Calculated properties

| formula | space group | case | theory | volume [Å³ per atom] | observed |
|---|---|---|---|---|---|
| FePtNi6 | P4/mmm | -1.5% uniaxial strain along [001] | DFT (PBE) | 12 | - |
| hexagonal Pd2Ge | P-62m | +1.5% biaxial strain in the (0001) plane | DFT (PBE) | 16 | - |
| NaTi2V6O13 | P1 | - | PBE+U | 12 | - |
| alpha-PbO2-type SnO2 | #60 | - | PET-OMat-S (machine-learned potential) | 12 | SnO2 (P42/mnm): volume = 11.97 Å³/atom (diffraction) |
| CdSnO2 | #129 | P = 6 GPa | DFT (r2SCAN) | 18 | - |
| TiNbGe2 | #65 | P = 7.5 GPa | DFT (r2SCAN) | 16 | - |
| Al2TeSe | #187 | - | rev-vdW-DF2 | 28 | - |
| KI | #194 | P = 1 GPa | PET-MAD-S 1.6 (machine-learned potential) | 41 | KI (Fm-3m) at ambient pressure: volume = 43.78 Å³/atom (diffraction) |
| SnSi7 | #215 | (001) plane strained biaxially by -0.5% | optB88-vdW | 22 | - |
| GeHfO3 | #221 | - | DFT (PBE) | 14 | - |
| CaMoO3 | #221 | P = 20 GPa | DFT (r2SCAN) | 11 | CaMoO3 (Pnma) at ambient pressure: volume = 11.84 Å³/atom (diffraction) |
| HfSiO4 | #216 | - | SevenNet-0 (machine-learned potential) | 23 | HfSiO4 (I41/amd): volume = 10.73 Å³/atom (diffraction) |